Simulation summary

WMo3S6Se2 (Imm2, no. 44), strained +1.8% in shear between [001] and [100] by rev-vdW-DF2 → calculated electronic band gap 0.81 eV
S (P2_1/c, no. 14) by HSE06+D3 → shortest center-to-vertex distance in the S coordination polyhedron 2.031 Å, distance from S to its farthest first-shell neighbor 2.050 Å
IrCo3CuAl3 (P4mm, no. 99) by r2SCAN meta-GGA → ΔHf -0.34 eV/atom
AgAl2AsSe2 (I-4m2) by r2SCAN meta-GGA → volume per atom 24.1 A^3/atom
GdCoGe3 (I4mm, no. 107) by DFT (PBEsol) → electronic density of states near the Fermi level (within about 0.2 eV) 0.388 states/eV per atom, spin polarization near EF -15.62 %, polycrystalline shear modulus in the Voigt-Reuss-Hill approximation 55.23 GPa, polycrystalline Young's modulus (Hill) 141.9 GPa, elastic constant C11 192.7 GPa, elastic constant C12 65.18 GPa
C10H7Bi3 (P-1, no. 2), lattice parameters set to C10H7Sb3 values by r2SCAN+D3(BJ) (remark: doubtful) → hole effective mass (harmonic mean over directions) 0.651 m0
Sn2Cd4Se3Te3 (Cm, no. 8) by DFT (PBEsol) → hole effective mass (harmonic mean over directions) 0.523 m0
La2InTe (R-3m, no. 166) by DFT-LDA (remark: doubtful: it includes the strain energy of another functional's geometry) → ΔHf -0.92 eV/atom
Ca2LaAgSe4 (Cmmm) by PET-OMAD-S (machine-learned potential) → polycrystalline shear modulus in the Voigt-Reuss-Hill approximation 19.87 GPa, polycrystalline Young's modulus (Hill) 53.02 GPa, polycrystalline Poisson's ratio ν (Hill average) 0.334, isotropic aggregate VP 3.897 km/s, transverse sound velocity vt of the polycrystalline aggregate 1.944 km/s, Debye temperature derived from elastic moduli 220.9 K
AgIrCu2Al2 (Fmm2), on the lattice of RuIrCu2Al2 by HSE06 hybrid DFT → electronic density of states near the Fermi level (within about 0.2 eV) 0.242 states/eV per atom
ScInBr6 (Fm-3m, no. 225) by r2SCAN meta-GGA → volume per atom 37.7 A^3/atom
In2MoO6 (I-42m, no. 121) by HSE06 hybrid DFT → incompressibility 152 GPa
C (R-3m, no. 166), [0001] axis strained by +1%, remaining dimensions unchanged by rVV10 → strain energy per atom 0.116 meV/atom, uniaxial stress (tension positive) 0.399 GPa
AlTiTaO6 (P4_2nm, no. 102) by TM → me* 1.31 m0
trigonal BaSi2 (P-3m1, no. 164), [11-20] axis strained by +1.6%, remaining dimensions unchanged by rSCAN → electronic density of states near the Fermi level (within about 0.2 eV) 0.287 states/eV per atom, average Fermi velocity 5.756 10⁵ m/s
TiMoSi2C4 (P3m1, no. 156) by MACE-MPA-0 (machine-learned potential) → softest optical mode frequency at q = 0 (negative if unstable) 98.24 cm-1
CrAl (Fd-3m, no. 227) by DFT (PBEsol) → calculated smallest direct gap 0.651 eV
Ag6Co (R-3) by r2SCAN meta-GGA → magnetization M 0.29 μB/atom
AgSn4 (Ccce) by DFT (PBEsol) (remark: without LO-TO splitting) → top zone-centre optical mode 149 cm-1
CoPt2PdSi4 (Pm, no. 6) by PET-OMat-S (machine-learned potential) → softest optical mode frequency at q = 0 (negative if unstable) 58.66 cm-1
LaTlSeTe (P-6m2), on the lattice of YTlSeTe by PET-OMat-S (machine-learned potential) → polycrystalline shear modulus in the Voigt-Reuss-Hill approximation 19.43 GPa, polycrystalline Young's modulus (Hill) 51.21 GPa, elastic constant C11 65.03 GPa, elastic constant C12 34.00 GPa, elastic constant C13 36.48 GPa, elastic constant C33 80.19 GPa
Ga4Y3N7 (R3m, no. 160) by HSE06 hybrid DFT → ΔHf -0.68 eV/atom
BaPb4Te5 (Immm, no. 71) by PET-MAD-S 1.6 (machine-learned potential) → ΔHf -0.83 eV/atom
L12 Ni3Si by RPA@PBEsol (remark: doubtful: it includes the strain energy of another functional's geometry) → ΔHf -0.40 eV/atom; vs lab value: formation enthalpy = -149 kJ/mol (298 K)
Te (Pm-3m) by HSE06 hybrid DFT → volume per atom 31.5 A^3/atom; vs lab value: Te (P3121): volume = 34.00 Å³/atom (diffraction)
Ag2Ga2SeTe3 (Fmm2) by PET-MAD-S 1.6 (machine-learned potential) → ΔHf -0.20 eV/atom
Zr3TiSb2As2 (P-6m2, no. 187) by HSE06 hybrid DFT → electronic density of states near the Fermi level (within about 0.4 eV) 0.282 states/eV per atom
FeCoPtNi (Pmmm, no. 47), under uniaxial strain of +0.5% in the [010] direction by DFT (PBEsol) → volume per atom 11.9 A^3/atom
L21 NbCo2Al, under uniaxial strain of -1% in the [001] direction by vdW-DF-cx → magnetization M 0.50 μB/atom; vs lab value: unstrained NbCo2Al (Fm-3m): saturation moment per atom = 0.338 μB (at 4.2 or 5 K)
Na2Li2MgZnTe4 (Cm), +1.2% uniaxial strain along [010] by DFT (PBEsol) → me* 0.16 m0
C8O4S2 (Pnnm) by HLE17 → calculated electronic band gap 1.82 eV
BaRuN3 (Cmcm, no. 63) by PET-OMAD-S (machine-learned potential) → Debye temperature derived from elastic moduli 271.7 K